LDA predicts that Al1 Ga1 N2 (No. 6) has a calculated band gap of 3.19 eV.
PET-OMAD-S+D3(BJ) (machine-learned potential) gives Al2 In2 O1 S5 (No. 5) (-2% [100] uniaxial strain) an energy relative to the unstrained cell of 2.339 meV/atom and a uniaxial stress, positive in tension of -2.188 GPa.
PET-OMAD-S (machine-learned potential) predicts that Cu3PS4 (Pm) has a shear modulus (Hill average) of 25.13 GPa, a Young's modulus (Hill average) of 68.35 GPa, a Poisson's ratio (Hill average) of 0.360, a longitudinal speed of sound in a polycrystal of 5.189 km/s, a transverse speed of sound in a polycrystal of 2.429 km/s and an elastic Debye temperature of 316.3 K.
MACE-MPA-0 (machine-learned potential) gives Li2 Nb1 Se6 Ta1 (No. 146) an elastic constant C11 of 53.61 GPa, an elastic constant C12 of 26.93 GPa, an elastic constant C13 of 24.32 GPa, an elastic constant C33 of 65.20 GPa and an elastic constant C44 of 1.37 GPa.
PBEsol predicts that delafossite ScCuO2 (No. 166) (+1.5% shear deformation between [11-20] and [1-100]) has a static dielectric constant of 13.6.
r2SCAN predicts that thortveitite-type magnesium diarsenate (No. 12) has a hole mass (harmonic mean over directions) of 1.416 m_e.
LDA gives Ge3 Si5 Sn4 (No. 8) a density of states within about 0.4 eV of the Fermi level of 0.062 states/eV per atom.
r2SCAN predicts that Sn3N4 (I-43d) has a calculated smallest direct gap of 0.458 eV. As measured, Sn3N4 (Fd-3m) has a band gap of 1.6 eV (powder, soft X-ray absorption and emission spectroscopy).
PBEsol gives Ga1 In1 Mg1 O4 (No. 160) (-0.5% [0001] uniaxial strain) a calculated band gap of 2.08 eV.
PBE predicts that Hf2 O10 Zr3 (No. 12) has a volume of 11.1 Å³ per atom.
EAM (force field) predicts that HfGa2-type TiAl2 (P = 4 GPa) has a volume of 16.3 Å³ per atom. As measured, TiAl2 (Cmmm) at ambient pressure has a volume of 16.09 Å³/atom (diffraction).
PBEsol predicts that In1 Li4 O6 V1 (No. 8) (+0.5% equibiaxial strain in (001)) has an energy relative to the unstrained cell of 0.091 meV/atom and a mean in-plane stress, positive in tension of 0.416 GPa.
LDA predicts that Bi1 Sb1 Te3 (No. 5) has a formation energy of -0.04 eV per atom.
PBE gives tin(IV) oxide (SnO2) (No. 56) a mean electron effective mass of 0.16 electron masses. Experiment gives SnO2 (P42/mnm) an electron mass of 0.3 m_e (density-of-states).
LDA gives a sheet of CeTe3 (-2% biaxial strain in its plane) (remark: doubtful) a density of states within about 0.2 eV of the Fermi level of 1.606 states/eV per atom and a spin polarisation near the Fermi level of 79.88 %.
Stillinger-Weber (force field) predicts that a sheet of MoSe2 (+0.5% uniaxial strain in its plane, at right angles to a shortest lattice vector) has a lowest optical phonon at the zone centre (negative if imaginary) of 166.6 cm⁻¹.